compound, symmetry, experiment, theory, result
MgScHfS4, "Imma, No. 74", -, DFT (r2SCAN), stiffness matrix element C44 34.9 GPa; stiffness matrix element C55 34.8 GPa; stiffness matrix element C66 18.4 GPa
CrMn3Pd12, "P4/mmm, No. 123", -, DFT (r2SCAN), magnetization M 0.00 Bohr magnetons per atom
Fr2PaAt6, Fm-3m, -, r²SCAN+rVV10, Pa-site μ_spin magnitude (incl. SOC) 1.00 μB
ScHf2Pd3, "Imma, No. 74", -, DFT (r2SCAN), ħω_p 3.94 eV; square root of the mean-square Fermi velocity 3.72 ×10⁵ m/s; product of electrical resistivity ρ and carrier mean free path λ 12.8 ×10⁻¹⁶ Ω m²; lowest plasma frequency ωp 3.44 eV; maximum plasma frequency 4.49 eV; resistivity–mean free path product along the best axis 9.83 ×10⁻¹⁶ Ω m²
Mn2Co2IrPtAl2, P-4m2, -, DFT (r2SCAN), shear modulus 95.4 GPa; Young's modulus (Y) 246 GPa; Poisson's ratio ν 0.29; density 10.7 g/cc; modulus of hydrostatic compression 193 GPa; AU 1.0
CrIr8, "I4/mmm, No. 139", -, DFT (r2SCAN), Cr 3d partial density of states at the Fermi level per eV per Cr atom 0.75; Ir 5d partial density of states at the Fermi level per eV per Ir atom 0.72
Ca2Pd3CuGe4, "P-4m2, No. 115", -, DFT (r2SCAN), ΔHf -0.60 eV/atom
TiCoPtGa, F-43m, -, DFT (r2SCAN), unscreened Drude plasma frequency ħω_p 1.76 eV; lowest plasmon frequency 15.03 eV; interband threshold energy Eib 0.84 eV; solar absorptance of an opaque sample 50 %; light transmittance τv of a 10 nm layer 16 %; interband ε2 averaged over 800–2500 nm 12
Sr2Pt6GeAs, "C2/m, No. 12", -, DFT (r2SCAN), reflectance (λ = 450 nm) 51 %; reflectance (λ = 550 nm) 53 %; reflectance (λ = 633 nm) 53 %; reflectance (λ = 650 nm) 53 %
A15 Nb3Ga, "Pm-3n, No. 223", bulk modulus = 198 GPa (powder), DFT (r2SCAN), shear modulus 38.9 GPa; Young's modulus (Y) 109 GPa; Poisson's ratio ν 0.39; density 8.40 g/cc; modulus of hydrostatic compression 171 GPa; AU 1.7
Ti2Rh3Zn, P4/mmm, -, DFT (r2SCAN), unscreened Drude plasma frequency ħω_p 3.40 eV; minimum unscreened ħω_p over polarizations 1.59 eV; lowest plasmon frequency 12.08 eV; solar absorptance of an opaque sample 47 %; light transmittance τv of a 10 nm layer 23 %; spectral extent of optical hyperbolicity 0.00 eV
MgSe, "Pm-3n, No. 223", "MgSe (phase not stated): cohesive energy = 662 kJ/mol, or 3.43 eV per atom (heats of formation); MgSe (rock salt, Fm-3m): density = 4.2 g/cm³", r²SCAN+rVV10, energy above hull (E_hull) 147 meV atom⁻¹; E_coh 3.58 eV/atom; density 2.67 g/cc
InCr5Se8, "F-43m, No. 216", -, DFT (r2SCAN), nearest-neighbour bond length d(Cr–Se) 2.52 Å; nearest-neighbour bond length d(In–Se) 2.59 Å
AcAgTeSe, "R-3m, No. 166", -, DFT (r2SCAN), r²SCAN bandgap excluding SOC 1.53 eV
SrPtBi, P-6m2, -, r²SCAN+rVV10, ε2^inter(3 eV) 13; ε2^inter(5 eV) 5.0
BaCm2Si2S8, Cc, -, DFT (r2SCAN), Bader volume averaged over Ba sites 27.1 Å^3; average Bader volume of Cm 20.2 Å^3; Bader volume averaged over Si sites 5.5 Å^3; Bader volume averaged over S sites 30.2 Å^3